DFT results

- Cd$_{3}$Ag$_{2}$ in No. 123: PBEsol N(E) within ~0.2 eV of E$_{F}$ 0.241 states/eV per atom
- ordered Ge$_{0.25}$Si$_{0.75}$ in No. 156, (10-10)-plane biaxial strain: +2%: PET-OMat-S (machine-learned potential) (remark: without LO-TO splitting) highest optical phonon frequency at Γ 472 cm^-1; vs experiment: Ge0.25Si0.75 (diamond-type random alloy, Fd-3m): highest zone-centre phonon 502 cm⁻¹ (film, 300 K, Raman scattering)
- WMoTe4, sheet: PBE ionization potential (IP) 4.8 eV
- CaSn$_{2}$ZnSe$_{4}$ in No. 99, pressurized to 1 GPa: rev-vdW-DF2 N(E) within ~0.2 eV of E$_{F}$ 0.212 states/eV per atom
- chalcopyrite CuBS$_{2}$: PBEsol harmonic average of the effective mass of holes over crystal directions 0.584 m₀
- ordered Sn$_{0.5}$Si$_{0.125}$Ge$_{0.375}$ in No. 156, (0001)-plane biaxial strain: +3%: PET-MAD-S 1.6 (machine-learned potential) strain-induced change in total energy 16.48 meV/atom, direction-averaged in-plane stress σ$_{ip}$ (positive for tension) 2.977 GPa
- corundum V2O3 in R-3c, +1.2% uniaxial strain along [0001]: r²SCAN+rVV10 (remark: doubtful) N(E) within ~0.2 eV of E$_{F}$ 0.499 states/eV per atom, degree of spin polarisation around E$_{F}$ 37.34 %
- PbSrTi2O6 in Pmm2, on the lattice of PbSrHf2O6: PBEsol theoretical band-gap energy 1.8 eV; vs experiment: Pb0.5Sr0.5TiO3 (alloy): optical gap 3.55 eV (film)